First-principles data

compound, space group, system, theory, remark, result, observed
Li4CuAsBrCl, Imm2, -, LDA, -, volume 20.4 Å³/atom, -
Pd₂CuAl₃, P-3m1, -, HSE06, -, calculated band gap 0.00 eV, -
epsilon-MoO₃, -, -, r2SCAN+rVV10, -, lattice constant a 3.907 Å; lattice constant b 3.677 Å; lattice constant c 7.075 Å; density 4.839 g/cm³; mean distance to the nearest neighbour 1.755 Å; β of the conventional cell 103.6 °, "a = 3.954, b = 3.687, c = 7.095 Å (on the paper's own axes); MoO3 (orthorhombic, Pnma): density 4.692 g/cm³"
CaMg₂Au₃, P4/mmm, -, WC, doubtful: it includes the strain energy of another functional's geometry, formation energy -0.65 eV/atom, -
cubic PbTiO₃, Pm-3m, -, vdW-DF3-opt1, without LO-TO splitting, highest zone-center phonon 490 cm-1, "PbTiO3 (tetragonal perovskite, P4mm): highest zone-centre phonon 626.8 cm⁻¹ (ceramic, 300 K, unpolarised Raman)"
InGaZnO4, R3m, -1% biaxial strain in the (0001) plane, PET-OMat-S (machine-learned potential), -, "energy relative to the unstrained cell 1.970 meV/atom; mean in-plane stress, positive in tension -2.607 GPa", -
K₂CdBrCl₃, Cm, -, PET-OMAD-S (machine-learned potential), -, formation energy -1.58 eV/atom, -
Cs₂AgAs, Cmcm, (001) plane strained biaxially by +4.5%, LDA, -, calculated smallest direct gap 0.819 eV, -